DFT results

PET-OMat-S (machine-learned potential) run on NaCl-type LaSe finished: average volume per atom = 28 Å3/atom [experiment: volume 27.65 Å³/atom (diffraction)]
PBEsol run on Pb3GeSe4 (P4/mmm, #123) finished: computed bandgap energy = 0.0 eV
r2SCAN+D4+SOC run on RbCs2Br3 (I4/mmm, #139) finished: computed lowest direct band-gap energy E_dir = 4.624 eV
PBEsol run on TaZrCSi (R3m, #160) finished: average DOS within approximately ±0.2 eV of the Fermi level = 0.616 states/eV per atom, mean Fermi speed = 4.211 10⁵ m/s